{"compound": "GaAl2P2As", "space_group": "Cm", "method": "GGA-PBE", "computed lowest direct bandgap [eV]": 1.577}
{"compound": "Mn11ZnO16", "space_group": "C2", "method": "PBE+U", "average volume per atom [Å^3/atom]": 11.7}
{"compound": "cubic GaCoCr2", "space_group": "Fm-3m", "system": "at 6 GPa", "method": "r²SCAN", "density of states within about 0.2 eV of the Fermi energy [states/eV per atom]": 1.101, "mean carrier speed at the Fermi energy [10⁵ m/s]": 2.311, "degree of spin polarisation around E_F [%]": 59.56, "largest on-site spin moment [Bohr magnetons]": 2.713}
{"compound": "rhombohedral PbBeAs2", "space_group": "R3m", "system": "under uniaxial strain of -1.2% in the [11-20] direction", "method": "PW91", "density of states within about 0.2 eV of the Fermi energy [states/eV per atom]": 0.128}
{"compound": "orthorhombic HfSrO3", "space_group": "Imma", "system": "(001) plane strained biaxially by -1.5%", "method": "WC", "remark": "doubtful", "reciprocal of the direction-averaged inverse hole effective mass [mₑ]": 1.978}
{"compound": "Sn3S2Se4", "space_group": "P-3m1", "system": "P-3m1 order with 33% unlike pairs", "method": "r2SCAN+D3(BJ)", "density [g/cm³]": 5.399, "mean NN distance [Å]": 2.655, "a-axis length [Å]": 3.771, "unit-cell parameter c [Å]": 18.39}
{"compound": "rhombohedral Sc3GaO6", "space_group": "R3", "system": "(0001) plane strained biaxially by -2%", "method": "r²SCAN", "computed band-gap energy [eV]": 4.91}
{"compound": "monoclinic Ni2Pd2GeSi3", "space_group": "Pm", "method": "PET-OMat-S (machine-learned potential)", "average volume per atom [Å^3/atom]": 14.0}
{"compound": "tetragonal Ni2La3B2N3", "space_group": "I4/mmm", "system": "(001) plane strained biaxially by -2.4%", "method": "r²SCAN", "lattice strain Δd/d_0 of the (001) planes [%]": 2.905}
{"compound": "orthorhombic NbYO4", "space_group": "Pmn2_1", "method": "r2SCAN0", "computed band-gap energy [eV]": 5.15, "lab value": "NbYO4 (monoclinic fergusonite, C2/c): band gap = 4.55 eV (powder, UV-vis diffuse reflectance)"}
{"compound": "rhombohedral TlSbO3", "space_group": "R-3", "method": "GGA-PBEsol", "reciprocal of the direction-averaged inverse hole effective mass [mₑ]": 1.063}
{"compound": "rhombohedral Al2SnGeO6", "space_group": "R3", "system": "(0001) plane strained biaxially by +2.4%", "method": "PBE0@PBE", "computed lowest direct bandgap [eV]": 3.421}
{"compound": "rutile HfO2", "method": "LAK", "remark": "doubtful: it includes the strain energy of another functional's geometry", "formation energy [eV atom⁻¹]": -3.94, "lab value": "HfO2 (monoclinic, P21/c): formation enthalpy = -1113 kJ/mol (298 K)"}
{"compound": "trigonal Ga2InP3", "space_group": "P3m1", "system": "(0001) plane strained biaxially by +1.5%, remaining dimensions unchanged", "method": "HSE06@PBE", "computed band-gap energy [eV]": 1.64}
{"compound": "α-MoB2", "space_group": "P6/mmm", "method": "GGA-PBEsol", "remark": "doubtful: differences from other cells or methods may come from unequal k-meshes, smearings or other settings; without LO-TO splitting", "highest phonon wavenumber at q = 0 (without LO–TO splitting) [1/cm]": 847}
{"compound": "monoclinic Al5BN3P3", "space_group": "Cm", "system": "at 3 GPa", "method": "DFT-LDA", "density of states within about 0.4 eV of the Fermi energy [states/eV per atom]": 0.068}
{"compound": "orthorhombic NbLa3O7", "space_group": "Cmcm", "method": "r²SCAN", "average volume per atom [Å^3/atom]": 14.9, "lab value": "volume = 15.01 Å³/atom (diffraction)"}
{"compound": "cubic NbAlPbLaO6", "space_group": "F-43m", "system": "at 10 GPa", "method": "r²SCAN", "computed band-gap energy [eV]": 0.00}
{"compound": "W2Mo2Se5Te3", "space_group": "P3m1", "system": "+1.2% shear strain between [11-20] and [1-100]", "method": "PBE+D3(BJ)", "computed band-gap energy [eV]": 0.27}
{"compound": "orthorhombic MgGeN2", "system": "under uniaxial strain of -1.5% in the [001] direction", "method": "HSE06@PBE", "computed lowest direct bandgap [eV]": 4.062, "lab value": "MgGeN2 (Pna21): band gap = 4.28 eV (film, optical transmittance)"}
{"compound": "HgZnTe2", "space_group": "C2/m", "method": "PET-OMAD-S+D3(BJ) (machine-learned potential)", "average volume per atom [Å^3/atom]": 27.7}
{"compound": "Zn2AgAl", "space_group": "F-43m", "method": "PET-MAD-S 1.6 (machine-learned potential)", "remark": "without LO-TO splitting", "highest phonon wavenumber at q = 0 (without LO–TO splitting) [1/cm]": 213}
{"compound": "GaAl5P6", "space_group": "Pmm2", "system": "on the lattice of GaAl5As6", "method": "GGA-PBEsol", "static dielectric constant ε_0": 12.0}
{"compound": "h-ScN", "space_group": "P63/mmc", "method": "GGA-PBE", "average volume per atom [Å^3/atom]": 13.5, "lab value": "ScN (Fm-3m): volume = 10.94 Å³/atom (diffraction)"}
{"compound": "W3Re", "space_group": "Immm", "method": "r²SCAN", "density of states within about 0.2 eV of the Fermi energy [states/eV per atom]": 0.581, "mean carrier speed at the Fermi energy [10⁵ m/s]": 6.477}
{"compound": "wurtzite CdSe", "method": "rVV10", "computed lowest direct bandgap [eV]": 0.230, "lab value": "band gap = 1.8 eV (0 K)"}
{"compound": "trigonal Mo3WSeTe7", "space_group": "P3m1", "system": "(0001) plane strained biaxially by +1.5%", "method": "rVV10", "remark": "doubtful: the gap is so narrow that the bands may be inverted", "reciprocal of the direction-averaged inverse hole effective mass [mₑ]": 1.027}
{"compound": "tetragonal Ga5CuSe8", "space_group": "P-42m", "system": "cell parameters taken from CuIn5Se8", "method": "PBE0", "computed band-gap energy [eV]": 1.71}
{"compound": "monoclinic SnCSi", "space_group": "Cm", "method": "GGA-PBEsol", "density [g/cm³]": 5.303, "mean NN distance [Å]": 1.903, "a-axis length [Å]": 11.82, "unit cell dimension b [Å]": 3.301, "unit-cell parameter c [Å]": 5.560, "β (conventional cell) [°]": 113.5}
{"compound": "KCoF3", "space_group": "P4/mmm", "method": "r²SCAN", "remark": "doubtful: the cells may be in different spin or electronic states, so their differences needn't come from the stated change", "largest on-site spin moment [Bohr magnetons]": 2.679, "lab value": "ordered moment = 3.33 μB (powder, for Co, neutron diffraction)"}
{"compound": "KAu5", "space_group": "P6/mmm", "method": "GGA-PBEsol", "a-axis length [Å]": 5.677, "density [g/cm³]": 13.64, "mean NN distance [Å]": 2.855, "lab value": "a = 5.663, c = 4.483 Å (diffraction)"}
{"compound": "LaVAs2Cl2", "space_group": "Pm", "method": "GGA-PBE", "remark": "doubtful: it includes the strain energy of another functional's geometry", "formation energy [eV atom⁻¹]": -0.86}